{"formula": "BiVS4", "sg": "P-6m2", "case": "+0.8% uniaxial strain along [11-20]", "xc": "LDA", "magnetic moment [μB per atom]": 0.10}
{"formula": "TlHgAsCl", "sg": "#156", "case": "P = 2 GPa", "xc": "rev-vdW-DF2", "remark": "doubtful", "density of states within about 0.2 eV of the Fermi level [states/eV per atom]": 0.198, "mean Fermi velocity [10⁵ m/s]": 8.315}
{"formula": "TiHf3O8", "sg": "#21", "case": "ε_biax = -1% in the (001) plane", "xc": "GGA-PBE", "longest distance from Ti to its first shell of neighbours [Å]": 2.032, "strain normal to the (001) plane [%]": 1.187}
{"formula": "iron(III) tantalate", "sg": "#14", "xc": "LAK", "remark": "not the ground state; doubtful: it includes the strain energy of another functional's geometry", "formation energy [eV per atom]": -2.63}
{"formula": "α-magnesium bismuthide", "xc": "GGA-PBE", "volume [Å³ per atom]": 29.0}
{"formula": "HfZrGe2O8", "sg": "Pmm2", "xc": "GGA-PBEsol", "density [g/cm³]": 7.172, "mean distance to the nearest neighbour [Å]": 1.943, "lattice constant a [Å]": 3.439, "lattice constant b [Å]": 6.827, "lattice constant c [Å]": 5.355, "mean distance from the Ge site to its 4 nearest neighbours [Å]": 1.916}
{"formula": "cubic cobalt monogermanide", "xc": "rev-vdW-DF2", "bulk modulus [GPa]": 161}
{"formula": "In8P3As5", "sg": "Pm", "case": "Pm order with 46% unlike pairs", "xc": "SevenNet-0 (machine-learned potential)", "lowest optical phonon at the zone centre (negative if imaginary) [cm⁻¹]": 45.68}
{"formula": "LuAuGe", "sg": "P63mc", "case": "-0.5% uniaxial strain along [0001]", "xc": "GGA-PBE", "remark": "doubtful", "density of states within about 0.2 eV of the Fermi level [states/eV per atom]": 0.151}
{"formula": "SnSi9C2", "sg": "#8", "xc": "GGA-PBEsol", "density of states within about 0.4 eV of the Fermi level [states/eV per atom]": 0.126}
{"formula": "Ti2NbC2N", "sg": "I4mm", "xc": "LAK", "computed band gap [eV]": 0.00}
{"formula": "Cu4CdS5", "sg": "#160", "xc": "PET-OMAD-S (machine-learned potential)", "shear modulus (Hill average) [GPa]": 17.15, "Young's modulus (Hill average) [GPa]": 48.15, "elastic constant C11 [GPa]": 105.1, "elastic constant C12 [GPa]": 72.79, "elastic constant C13 [GPa]": 66.30, "elastic constant C33 [GPa]": 132.1}
{"formula": "IrFeCeP2", "sg": "#119", "xc": "PET-OMat-S (machine-learned potential)", "elastic constant C44 [GPa]": 64.53}
{"formula": "nickel", "lab value": "C12 = 147.3 GPa (fcc), C44 = 124.7 GPa (fcc), ordered moment = 0.6 μB (for Ni, reduced to saturation at 0 K), Poisson's ratio = 0.31 (fcc, 298 K), longitudinal speed of sound = 6.04 km/s (polycrystal, 295 K), transverse speed of sound = 3080 m/s (fcc)", "xc": "r²SCAN", "elastic constant C12 [GPa]": 171.8, "elastic constant C44 [GPa]": 147.6, "largest spin moment on one atom [μB]": 0.821, "Poisson's ratio (Hill average)": 0.286, "longitudinal speed of sound in a polycrystal [km/s]": 6.264, "transverse speed of sound in a polycrystal [km/s]": 3.430}
{"formula": "In3PAsBi", "sg": "Pm", "case": "+1.6% biaxial strain in the (001) plane", "xc": "GGA-PBE", "lattice constant a [Å]": 7.901, "lattice constant b [Å]": 4.526, "lattice constant c [Å]": 10.90, "density [g/cm³]": 5.620, "mean distance to the nearest neighbour [Å]": 2.699, "shortest distance from Bi to its first shell of neighbours [Å]": 2.898}
{"formula": "SnSi5", "sg": "#44", "case": "P = 1 GPa", "xc": "GGA-PBEsol", "lowest optical phonon at the zone centre (negative if imaginary) [cm⁻¹]": 81.46}
{"formula": "GaMn5CrGe", "sg": "#38", "xc": "LDA", "remark": "doubtful", "magnetic moment [μB per atom]": 0.65}
{"formula": "Ti2SiGe", "sg": "C2/m", "case": "-1% biaxial strain in the (001) plane", "xc": "PET-MAD-S 1.6 (machine-learned potential)", "energy relative to the unstrained cell [meV/atom]": 1.878, "mean in-plane stress, positive in tension [GPa]": -2.045}
{"formula": "L10 FeNi", "sg": "#123", "case": "relaxed from Cmmm", "lab value": "FeNi (alloy, Fm-3m): ordered moment = 2.6 μB (for Fe, neutron diffuse scattering)", "xc": "PW91", "density of states within about 0.2 eV of the Fermi level [states/eV per atom]": 0.636, "mean Fermi velocity [10⁵ m/s]": 4.677, "spin polarisation near the Fermi level [%]": -41.42, "largest spin moment on one atom [μB]": 2.655}
{"formula": "Co3PdNi3", "sg": "R3", "xc": "PET-OMat-S (machine-learned potential)", "volume [Å³ per atom]": 11.5}
{"formula": "TaGe", "sg": "#216", "xc": "r²SCAN", "remark": "without LO-TO splitting", "highest zone-center phonon [cm⁻¹]": 245}
{"formula": "SnMgO2", "sg": "#74", "case": "under uniaxial strain of +1% in the [010] direction", "xc": "PBE+D3(BJ)", "lattice constant a [Å]": 5.533, "lattice constant b [Å]": 5.633, "lattice constant c [Å]": 8.453, "density [g/cm³]": 4.412, "mean distance to the nearest neighbour [Å]": 2.064, "shortest distance from O to its first shell of neighbours [Å]": 2.010}
{"formula": "scandium nitride", "sg": "#225", "case": "lattice fixed to that of NbN", "xc": "GGA-PBE", "density of states within about 0.2 eV of the Fermi level [states/eV per atom]": 0.029}
{"formula": "Sn2TiSiO8", "sg": "#156", "case": "P = 2 GPa", "xc": "GGA-PBEsol", "hole mass (harmonic mean over directions) [m_e]": 3.080}